{"compound": "SnSi5C6", "space_group": "Cm, No. 8", "method": "PBE", "shortest distance from C to its first shell of neighbours [Å]": 1.837, "longest distance from C to its first shell of neighbours [Å]": 2.150}
{"compound": "Nb2PtCu", "space_group": "P4/mmm, No. 123", "system": "same cell size and shape as Zr2PtCu", "method": "r²SCAN+SOC", "density of states within about 0.2 eV of the Fermi level [states/eV per atom]": 1.191, "mean Fermi velocity [10⁵ m/s]": 2.489}
{"compound": "brookite titanium(IV) oxide", "system": "(001) biaxial strain, ε∥ = +1%, ε⊥ = 0", "method": "GFN1-xTB (tight binding)", "remark": "doubtful", "electron effective mass [m_e]": 2.90, "lab value": "unstrained TiO2 (anatase, I41/amd): electron mass 1 m_e (approximate)"}
{"compound": "Al4AsN3", "space_group": "P-43m, No. 215", "method": "PBEsol", "volume [Å³/atom]": 13}
{"compound": "MgAl2HfO6", "space_group": "Imm2, No. 44", "method": "SevenNet-l3i5 (machine-learned potential)", "volume [Å³/atom]": 10}
{"compound": "ZrGeSi2O8", "space_group": "P2/m, No. 10", "system": "biaxial ε∥ = +1%, (100) plane", "method": "r2SCAN", "electron effective mass [m_e]": 0.71}
{"compound": "yavapaiite-type BaMoP2O8", "system": "(001) biaxial strain, ε∥ = +1.6%, ε⊥ = 0", "method": "r²SCAN+rVV10", "remark": "doubtful: differences from other cells or methods may come from unequal k-meshes, smearings or other settings", "largest spin moment on one atom [μB]": 1.758, "lab value": "unstrained BaMoP2O8 (monoclinic yavapaiite-type, C2/m): ordered moment 1.42 μB (for Mo, 1.5 K, neutron powder diffraction)"}
{"compound": "LuSBr", "space_group": "Pmmn, No. 59", "method": "rVV10", "density [g/cm³]": 5.667, "mean distance to the nearest neighbour [Å]": 2.716, "lattice constant a [Å]": 3.981, "lattice constant b [Å]": 5.314, "lattice constant c [Å]": 7.948, "mean distance from the Lu site to its 6 nearest neighbours [Å]": 2.725, "lab value": "density 5.67 g/cm³ (FeOCl type, X-ray density)"}
{"compound": "PrRu3C2", "space_group": "P6/mmm, No. 191", "method": "PBE", "magnetic moment [μB/atom]": 0.3}
{"compound": "cubic perovskite strontium titanium trioxide", "system": "same cell size and shape as BaTiO3", "method": "MACE-MPA-0+D3(BJ) (machine-learned potential)", "lowest optical phonon at the zone centre (negative if imaginary) [cm⁻¹]": -211.4}
{"compound": "CoNiCu", "space_group": "Imm2, No. 44", "system": "biaxial ε∥ = +3%, (100) plane", "method": "WC", "density of states within about 0.2 eV of the Fermi level [states/eV per atom]": 1.183, "mean Fermi velocity [10⁵ m/s]": 2.336, "spin polarisation near the Fermi level [%]": -72.88, "largest spin moment on one atom [μB]": 1.681}
{"compound": "SrCaV4O8", "space_group": "Imm2", "method": "PBE+U", "lattice constant a [Å]": 8.172, "lattice constant b [Å]": 9.757, "lattice constant c [Å]": 5.202}
{"compound": "Ba2PbSnO6", "space_group": "P4/mmm, No. 123", "system": "biaxial ε∥ = -0.75%, (001) plane", "method": "PBEsol", "volume [Å³/atom]": 15}
{"compound": "lithium gallium disulfide (LiGaS2)", "space_group": "Pmmm, No. 47", "method": "PBEsol", "lowest optical phonon at the zone centre (negative if imaginary) [cm⁻¹]": -159.6}
{"compound": "Hf2V", "space_group": "P-6m2", "method": "PBE", "theoretical band gap [eV]": 0.0}
{"compound": "ordered Pt2Ge0.5Si0.5", "space_group": "P-6m2, No. 187", "system": "2.5 GPa", "method": "PET-OMAD-S (machine-learned potential)", "volume [Å³/atom]": 15}
{"compound": "β-indium(II) selenide", "method": "PBEsol+D3(BJ)", "volume [Å³/atom]": 28}
{"compound": "ordered Hf0.25Ti0.75O2", "space_group": "P2, No. 3", "system": "biaxial ε∥ = +3%, (001) plane", "method": "r²SCANh", "theoretical smallest direct gap [eV]": 3.942}
{"compound": "rhombohedral lanthanum aluminium oxide", "system": "biaxial ε∥ = +1%, (11-20) plane", "method": "PBEsol", "remark": "without LO-TO splitting", "highest zone-center phonon [cm-1]": 741}
{"compound": "ZnAl2", "space_group": "P-3m1, No. 164", "system": "biaxial ε∥ = -2%, (0001) plane", "method": "r2SCAN", "remark": "doubtful: the k-mesh, or the interpolation on it, may be too coarse; without LO-TO splitting", "highest zone-center phonon [cm-1]": 290}
{"compound": "TiNbSi4", "space_group": "F222, No. 22", "system": "biaxial ε∥ = -2.25%, (001) plane", "method": "PBEsol", "density of states within about 0.2 eV of the Fermi level [states/eV per atom]": 0.270, "energy relative to the unstrained cell [meV/atom]": 18.27, "mean in-plane stress, positive in tension [GPa]": -9.431}
{"compound": "15R-ZnS", "space_group": "R3m", "system": "started as R3m (form 2)", "method": "r2SCAN", "volume [Å³/atom]": 20, "lab value": "volume 19.85 Å³/atom (15-layer polytype, diffraction)"}
{"compound": "hcp metallic silver", "space_group": "P6_3/mmc, No. 194", "method": "PET-OMat-S (machine-learned potential)", "elastic constant C44 [GPa]": 22.31, "Poisson's ratio (Hill average)": 0.371, "longitudinal speed of sound in a polycrystal [km/s]": 3.452, "transverse speed of sound in a polycrystal [km/s]": 1.562, "elastic Debye temperature [K]": 200.6, "lab value": "Ag (Fm-3m): Poisson's ratio 0.367 (isotropic), longitudinal speed of sound 3704 m/s (293 K), transverse speed of sound 1600 m/s; Ag (fcc, Fm-3m): Debye temperature 225 K"}
{"compound": "2H-gallium monophosphide", "system": "biaxial ε∥ = +2%, (10-10) plane", "method": "PBEsol", "energy relative to the unstrained cell [meV/atom]": 8.601, "mean in-plane stress, positive in tension [GPa]": 3.505}